MgCu2SiS4 (I-42m) | DFT-HSE06 | computed largest energy gap near the Fermi level: 2.986 eV | computed electronic gap between occupied and empty levels: 2.986 eV [measured: MgCu2SiS4 (Pmn21): optical gap = 3.2 eV (at an unstated temperature, by diffuse reflectance)]
CuInSiSe4 (I-4), In_Cu⁰ center, 35 atoms per supercell | DFT-r2SCAN | computed largest energy gap near the Fermi level: 0.822 eV | computed electronic gap between occupied and empty levels: 0.781 eV
alpha-PbO (P4/nmm), Zr substituting for Pb, 1 in 16 | DFT-HSE06 | computed largest energy gap near the Fermi level: 1.841 eV | computed electronic gap between occupied and empty levels: 0.000 eV [measured: undoped PbO (tetragonal, P4/nmm): band gap = 1.9 eV (indirect)]
PbTi2SnO6 (Amm2), neutral Sn interstitial, 30-atom cell | DD-r²SCANH | computed electronic gap between occupied and empty levels: 1.079 eV